First-principles data

Ge2ZrSiO6 in Amm2; SCAN (remark: doubtful: it includes the strain energy of another functional's geometry); formation energy per atom: -2.36 eV per atom
lautite (CuAsS); SevenNet-l3i5 (machine-learned potential); formation energy per atom: -0.18 eV per atom [measured: formation enthalpy = -64.11 kJ/mol (298 K, EMF with Cu+ solid electrolyte)]
GaVMg$_{14}$ in Amm2; PET-OMat-S (machine-learned potential); formation energy per atom: 0.05 eV per atom
Pb$_4$SSe$_2$Te in Pm; DFT (LDA) (remark: doubtful: it includes the strain energy of another functional's geometry); formation energy per atom: -0.45 eV per atom
magnesium silicon phosphide (MgSiP$_2$) in Pna2$_1$; SevenNet-l3i5 (machine-learned potential); formation energy per atom: -0.44 eV per atom
HfSSe in P-3m1, P-3m1 ordered phase, 12% dissimilar pairs; PBE+D3(BJ); formation energy per atom: -1.51 eV per atom
CrNb$_3$Ti$_2$N$_6$ in P3m1; DFT-r2SCAN (remark: doubtful: it includes the strain energy of another functional's geometry); formation energy per atom: -1.27 eV per atom
Co$_3$Cr$_3$O$_8$ in R-3m; PBE+U; formation energy per atom: -1.94 eV per atom